Calculated properties

We ran DFT-HSE06 on AgInAt4 [I-4, no. 82] and found that its theoretical E_g (direct) is 2.149 eV. When LiAg2SbS4 [I-4, no. 82] (uniaxially strained by -1% along [110]) is calculated with DFT-HSE06, the theoretical E_g (direct) is 1.989 eV, the energy relative to the unstrained structure is 0.347 meV per atom and the longitudinal stress in uniaxial tension (+) or compression (−) is -0.462 GPa. When AgCuIn2Se4 [I-4, no. 82] (strained +1.5% in shear between [001] and [100]) is calculated with DFT-HSE06, the theoretical E_g (direct) is 0.839 eV, the energy relative to the unstrained structure is 0.506 meV per atom and the σ_shear is 0.405 GPa. Measurements on AgCuIn2Se4 (alloy, I-42d) find a band gap of 1.09 eV (film, 300 K, optical transmission). We ran DFT-r2SCAN on ceria (CeO2) ((111) biaxial strain, ε = +0.5%) and found that its theoretical E_g (direct) is 2.240 eV. Experimentally, unstrained CeO2 (fluorite, Fm-3m) has a smallest direct gap of 3.37 eV (powder, diffuse reflectance).